silver aluminium telluride (P-4m2) by DFT (PBEsol) → volume 29.9 Å³/atom; vs measured: AgAlTe2 (I-42d): volume = 29.31 Å³/atom (diffraction)
ordered Sc$_{0.4}$In$_{0.4}$Al$_{0.2}$N (R-3m) by MACE-MPA-0 (machine-learned potential) → volume 11.5 Å³/atom
LaAu$_2$GeSi (I4mm) by WC → volume 19.8 Å³/atom
ScZrIn6 (P4/mmm) by r2SCAN meta-GGA → volume 22.5 Å³/atom
germanium(IV) sulfide (P3$_1$21), -0.75% biaxial strain in the (0001) plane by optB88-vdW → volume 23.1 Å³/atom; vs measured: unstrained GeS2 (I-42d): volume = 22.88 Å³/atom (diffraction)
spinel cadmium indate (Fd-3m) by r²SCAN+rVV10 → volume 13.8 Å³/atom; vs measured: volume = 13.75 Å³/atom (diffraction)
Ta$_2$V$_2$CN$_3$ (Pm) by DFT (PBEsol) → volume 9.7 Å³/atom
SmIrPt (Imma) by HSE06 hybrid DFT → volume 18.5 Å³/atom
ordered Ga$_{0.4}$Al$_{0.6}$As (Cm), at 1 GPa by PET-OMat-S (machine-learned potential) → volume 23.3 Å³/atom
TiW$_2$C$_2$ (Immm) by r²SCAN+D3(BJ) → volume 11.6 Å³/atom
CuScSn (P6$_3$mc) by PET-OMAD-S (machine-learned potential) → volume 18.5 Å³/atom
Ba$_3$Zn$_2$P$_4$ (C2/m) by HSE06 hybrid DFT → volume 25.9 Å³/atom
Fr$_2$Na$_3$Cl$_5$ (C2/m) by DFT (PBEsol) → volume 30.3 Å³/atom
strontium dicarbide (C2/m) by WC → volume 18.9 Å³/atom; vs measured: SrC2 (I4/mmm): volume = 19.09 Å³/atom (diffraction)
Au$_3$CuCl$_4$ (I-42m) by HSE06 hybrid DFT → volume 25.1 Å³/atom
YInO$_2$S (P4mm) by PET-OMAD-S (machine-learned potential) → volume 17.5 Å³/atom